Simulation summary

Mg2Ga3S6 (P1) was studied in HSE06, where its total magnetic moment per atom equals 0.0 Bohr magnetons per atom.

Experiment gives Hf3N4 (I-43d) a volume of 10.75 Å³/atom (diffraction). Within r²SCAN, hafnium(IV) nitride (Pnma) is found to have an atomic volume of 12 A^3/atom.

Within r2SCAN+rVV10, actinium iodide (P21/m) is found to have a calculated energy band gap of 3.2 eV.

Within r2SCAN+rVV10, KNaNi2Rh2AlSi3 (P4/nmm) is found to have an atomic volume of 18 A^3/atom.

a K3SbSe3(2 1 0) slab (P213) was studied in r2SCAN+rVV10, where its E_surf equals 0.4 J m-2.

strontium indate (Pnma) was studied in r²SCAN, where its ΔH_f equals -2.2 eV/atom.

Li4Mg2HfZr3N8 (R-3m) was studied in r²SCAN, where its total magnetic moment per atom equals 0.0 Bohr magnetons per atom.

MnTiN2 (R-3m) was studied in r²SCAN, where its compression modulus equals 213 GPa.

In experiments on FeO(OH) (Pnma), the ordered moment is 4.45 μB (for Fe, at 15 K, by neutron diffraction, on a powder). In experiments on FeO(OH) (goethite, Pnma), the saturation magnetisation is 0.0025 T (weak moment from uncompensated spins at vacancies). FeO(OH) (P-1) was studied in r2SCAN+U, where its site magnetic moment (max.) equals 3.99 Bohr magnetons, its μ_0M equals 0.00 T and its energetic preference for ferromagnetism over the lowest-lying alternative ordering equals -158 meV per magnetic atom.

V3(PO4)2 (P21/c) (ion: Cu, by: interstitial, directions: 1) was studied in a learned potential (on structures that it relaxed and DFT didn't), where its lowest barrier to long-range interstitial Cu migration from a machine-learned interatomic potential equals 2.50 eV.

LiPd2Si (lithium palladium silicide) (Fm-3m) was studied in r²SCAN, where its total magnetic moment per atom equals 0.0 Bohr magnetons per atom.

Li2VS2 (lithium vanadium sulfide) (P-3m1) was studied in HSE06, where its calculated min. direct gap equals 3.77 eV.

LaTaNi2Si2 (lanthanum tantalum nickel silicide) (P-6m2) was studied in r²SCAN, where its ΔH_f equals -0.7 eV/atom.

Within r2SCAN+rVV10, Na2ZrAl5Si2 (sodium zirconium aluminum silicide) (I4/mmm) is found to have an atomic volume of 19 A^3/atom.

MgPd2Ga (Fm-3m) was studied in r²SCAN, where its ΔH_f equals -0.7 eV/atom.

Hf6OsTe2 (P-62m) was studied in r²SCAN, where its mass per unit volume equals 13.34 g/cc, its decomposition energy (negative if stable) equals 64 meV per atom, its cohesion energy equals 6.14 eV/atom and its total density of states (TDOS) at E_F equals 0.50 per eV per atom.

In the lab, VNi3 (I4/mmm) shows a volume of 11.14 Å³/atom (diffraction). Within r²SCAN, VNi3 (P63/mmc) is found to have an atomic volume of 11 A^3/atom.

Within r²SCAN, Co2IrGe3As3 (Pc) is found to have a mass per unit volume of 8.72 g/cc, a decomposition energy (negative if stable) of 80 meV per atom, a cohesion energy of 4.28 eV/atom and a total density of states (TDOS) at E_F of 0.20 per eV per atom.

EuIn15Te7Se16I (P1) was studied in r2SCANh, where its total magnetic moment per atom equals 0.2 Bohr magnetons per atom.

The (0 0 1) facet of KAlTe2 (potassium aluminum telluride) (C2/c) (against: water) was studied in band alignment in G0W0 (on r2SCAN's bands), where its quasiparticle ionisation energy (IE) from G_0W_0 equals 6.07 eV, its depth of the G0W0 quasiparticle conduction band edge below the vacuum level equals 2.40 eV, its G0W0 driving force for photocatalytic hydrogen evolution at pH 7 equals 1.63 eV, its hole driving force for water oxidation (G0W0, pH 7) equals 0.81 eV and its G₀W₀ minimum band-edge margin for overall water splitting at neutral pH on the lowest-energy surface equals 0.81 eV.

Fe6GaAl (Cmmm) was studied in r²SCAN, where its total magnetic moment per atom equals 1.8 Bohr magnetons per atom.

K5SbH3I (P4mm) was studied in r2SCAN+rVV10, where its ΔH_f equals -0.6 eV/atom.

LiCuO2 (lithium copper oxide) (P21/c) was studied in r2SCAN+U, where its total magnetic moment per atom equals 0.0 Bohr magnetons per atom.

Ba3AlO3NHF (Pnma) was studied in r2SCAN+rVV10, where its total magnetic moment per atom equals 0.0 Bohr magnetons per atom.